DFT results

Cd2AlGaAs2S2 (Pm) / SevenNet-0 (machine-learned potential) / V/N: 24.6 Å3/atom
Ti2NbNi3Cu3Al3 (Imm2) / BEEF-vdW / V/N: 13.5 Å3/atom
La2Cu3ZnSn4 (P-4m2) / PET-MAD-S 1.6 (machine-learned potential) / V/N: 21.7 Å3/atom
Sr2CuAgZn (Cm) / MACE-MPA-0 (machine-learned potential) / V/N: 26.3 Å3/atom
Al6S2OSe6 (Imm2) / MACE-MPA-0 (machine-learned potential) / V/N: 24.4 Å3/atom
Zr2Sb (I4/mmm) / DFT (r2SCAN) / V/N: 22.7 Å3/atom
Hf2TiRu (P4/mmm) / DFT (r2SCAN) / V/N: 18.3 Å3/atom
fluorite-type PtIn2 / PET-OMat-S (machine-learned potential) / V/N: 22.5 Å3/atom; vs experiment: volume = 21.37 Å³/atom (diffraction)
Li2Y2I5Br3 (Cm) / rev-vdW-DF2 / V/N: 34.0 Å3/atom
In3AlP2As2 (Fmm2) / vdW-DF2 / V/N: 28.3 Å3/atom
Ca4MgCdP2As2 (Cm) / PET-MAD-S 1.6 (machine-learned potential) / V/N: 24.5 Å3/atom
NbIr2 (I4_1/amd) / PET-OMat-S (machine-learned potential) / V/N: 15.6 Å3/atom
Ni5Pt3Si4 (I-42m) / PET-OMat-S (machine-learned potential) / V/N: 13.7 Å3/atom
RbLi2F3 (I4/mmm) / WC / V/N: 12.4 Å3/atom
LaHCl2 (Cmcm) / HSE06+D3 / V/N: 23.1 Å3/atom
BaMgO2 (P3_121) / DFT (PBEsol) / V/N: 16.7 Å3/atom
BaPb3Mg2F12 (Amm2) / DFT (r2SCAN) / V/N: 13.8 Å3/atom
Sc5PdGa4 (P4/mmm) / r2SCAN+SOC / V/N: 18.5 Å3/atom
BaIr2 (P4_332) / r2SCAN+SOC / V/N: 25.6 Å3/atom
NiPd5Sn8 (P1) / MACE-MPA-0 (machine-learned potential) / V/N: 20.8 Å3/atom
Cu4TiTe4 (I-42m) / DFT (r2SCAN) / V/N: 23.8 Å3/atom
Zr2TiPdNi3P4 (Pm) / DFT (PBEsol) / V/N: 14.4 Å3/atom
Y4Zr4Bi3Sb (Amm2) / DFT (PBEsol) / V/N: 25.2 Å3/atom
GaAl4N5 (I4/m) / DFT (r2SCAN) / V/N: 8.5 Å3/atom
Cu4MnTe4 (I-42m) / DFT (PBEsol) / V/N: 22.4 Å3/atom
YCo2Ge2 (P4/nmm) / DFT (PBEsol) / V/N: 15.2 Å3/atom
Ca3Pt4Si2 (C2/m) / DFT (r2SCAN) / V/N: 19.9 Å3/atom
PtSi2 (Pnnm) / hybrid DFT (HSE06) / V/N: 15.8 Å3/atom
Co12CuPd3 (P-6m2) / DFT (PBEsol) / V/N: 11.3 Å3/atom
eta-AuSn4 (Ccce) / DFT (r2SCAN) / V/N: 25.5 Å3/atom; vs experiment: AuSn4 (Aea2): volume = 24.84 Å³/atom (diffraction)
NiCuSn6 (R-3) / DFT (PBEsol) / V/N: 22.5 Å3/atom
Sr2Pt2Al3 (C2/m) / DFT (PBEsol) / V/N: 21.7 Å3/atom